We ran DFT-PBEsol on AsGeTa (I4mm) and found that its B_0 is 158 GPa. When Ru3V2Zn (P4/mmm) is calculated with DFT-PBEsol, the single-crystal elastic constant C33 is 350.0 GPa, the single-crystal elastic constant C44 is 111.1 GPa, the VRH Poisson's ratio is 0.307, the polycrystalline P-wave velocity is 6.269 km s⁻¹, the shear sound speed (polycrystalline) is 3.308 km s⁻¹ and the Debye temperature derived from elastic moduli is 466.6 K. When CGe4Si5 (R3m) ([0001] axis strained uniaxially by -2%) is calculated with DFT-HSE06, the average DOS within approximately ±0.2 eV of the Fermi level is 0.034 states/eV per atom, the strain energy E_s is 5.109 meV atom⁻¹ and the tension-positive uniaxial stress is -4.295 GPa. We ran HSE06+D3(BJ) on BiISe (C2/m) (remark: without LO-TO splitting) and found that its maximum zone-center phonon frequency (no LO-TO splitting) is 193 1/cm. In experiments on BiISe (Pnma), the highest zone-centre phonon is 181 cm⁻¹ (film, Raman). When GaPdY2 (Amm2) is calculated with DFT (LDA), the average DOS within approximately ±0.2 eV of the Fermi level is 0.850 states/eV per atom and the mean Fermi speed is 2.664 10⁵ m/s. When BaIn2P2 (P63/mmc) is calculated with PET-OMat-S (machine-learned potential), the single-crystal elastic constant C44 is 35.22 GPa, the VRH Poisson's ratio is 0.216, the polycrystalline P-wave velocity is 4.224 km s⁻¹, the shear sound speed (polycrystalline) is 2.542 km s⁻¹ and the Debye temperature derived from elastic moduli is 273.3 K. We ran DFT-r2SCAN on antiperovskite Cr3GaN (Pm-3m) and found that its E_form is -0.09 eV/atom. When In4AlP3N2 (Cm) is calculated with PET-MAD-S 1.6 (machine-learned potential), the B_0 is 90 GPa. When LiScSe2 (R-3m) is calculated with mBEEF, the effective mass of electrons is 0.63 m_e. We ran r2SCAN+SOC on ordered Mg0.5Zn0.5ZrBi (Imma) and found that its E_form is -0.34 eV/atom. We ran PET-OMat-S (machine-learned potential) on ordered LuP0.75Sb0.25 (Cmmm) and found that its B_0 is 81 GPa. When Sb2OSe2 (C2/m) is calculated with DFT (LDA), the effective mass of electrons is 0.23 m_e.